Computed values

TaRuNiCu (space group Pmmm, orthorhombic), -0.8% (001) biaxial strain
functional: HSE06
remark: without LO-TO splitting
ω_max(Γ): 262 cm⁻¹

Na2Bi2O2SSe (space group P4mm, tetragonal), uniaxial strain ∥ [001]: -0.75%
functional: PBEsol
mean atomic volume: 18.7 Å3/atom

ZnInGaTeS3 (space group P1, triclinic)
functional: HSE06
avg. distance from S to its 3 NNs: 2.392 Å

Ta2O5 (space group Cmmm, orthorhombic), relaxed from P2/m
functional: HSE06+BSE
Eb^exc of the direct-exciton ground state: 0.505 eV
n at 589 nm including e–h interaction: 2.347
measured: Ta2O5 (phase not stated): refractive index 2.28 (at 400 nm)

HfSnO4 (space group I4_1/amd, tetragonal)
functional: BEEF-vdW
remark: without LO-TO splitting
ω_max(Γ): 810 cm⁻¹

Mg3Zn2Sn (space group P4/mmm, tetragonal)
functional: SOGGA
electronic density of states near the Fermi level (within about 0.2 eV): 0.372 states/eV per atom

CdSiPBi (space group I2_12_12_1, orthorhombic), uniaxial strain ∥ [010]: -1.2%
functional: r2SCAN
mean atomic volume: 26.6 Å3/atom

BaSe2S (space group P-42_1m, tetragonal)
functional: PBEsol
me*: 0.40 mₑ

Ca2AuAl7 (space group P-4m2, tetragonal)
functional: r2SCAN
ρ(300 K): 14.3 μΩ-cm

HfTaZn (space group Ima2, orthorhombic)
functional: r2SCAN+D3(BJ)-ATM+SOC
mean atomic volume: 17.6 Å3/atom

CdO (space group I4/m, tetragonal), uniaxial strain ∥ [100]: +1.2%
functional: DD-r2SCANH
calculated bandgap: 2.15 eV
measured: unstrained CdO (Fm-3m): band gap 0.84 eV (100 K, thermoreflectance)

In4NAs3 (space group P3m1), at 4.5 GPa
functional: TM
electronic density of states near the Fermi level (within about 0.2 eV): 0.094 states/eV per atom

InGa3P2Sb2 (space group Pm), -4.5% uniaxial strain along [100], other dimensions held
functional: PBEsol
electronic density of states near the Fermi level (within about 0.2 eV): 0.078 states/eV per atom
ΔE vs. the undeformed cell: 21.51 meV atom⁻¹
uniaxial stress σ (positive in tension): -6.190 GPa

RbAcTe2 (space group P63/mmc)
functional: EV93
ε∞ (isotropic average): 5.115
orientationally averaged refractive index in the long-wavelength limit: 2.262
optical birefringence (extraordinary minus ordinary): -0.251

CaBi2SnO6 (space group R3)
functional: SCAN+rVV10
mean atomic volume: 14.6 Å3/atom

ordered CdSe0.5Te0.5 (space group R3m, rhombohedral), uniaxial strain ∥ [0001]: +1%
functional: r2SCAN
ΔE vs. the undeformed cell: 0.471 meV atom⁻¹
uniaxial stress σ (positive in tension): 0.560 GPa

BaCo2F6 (space group P-31m, trigonal), [11-20] axis strained by +2.4%, remaining dimensions unchanged
functional: MACE-MPA-0 (machine-learned potential)
ΔE vs. the undeformed cell: 2.384 meV atom⁻¹
uniaxial stress σ (positive in tension): 1.896 GPa

In2Al2N3As (space group Pmm2, orthorhombic)
functional: r2SCAN+rVV10+SOC
mean atomic volume: 15.2 Å3/atom

Cs2Mg3Zr2S8 (space group P-1, triclinic)
functional: PBEsol
bulk elastic modulus: 24 GPa

CsRbSn2O3 (space group R-3m, rhombohedral), at p = 1.5 GPa
functional: r2SCAN-L
mean atomic volume: 23.6 Å3/atom

Sr2AsCl (space group R-3m, rhombohedral), +3% (0001) biaxial strain
functional: r2SCANh
calculated minimum direct energy gap: 2.249 eV

ordered GaP0.8As0.2 (space group Imm2, orthorhombic)
functional: LDA
formation energy: -0.40 eV per atom

BaGa2O4 (space group I4_1/a, tetragonal)
functional: r2SCAN+D3(BJ)-ATM
remark: without LO-TO splitting
ω_max(Γ): 672 cm⁻¹

Sc2LaAl9 (space group R-3m, rhombohedral)
functional: PBEsol
remark: without LO-TO splitting
ω_max(Γ): 437 cm⁻¹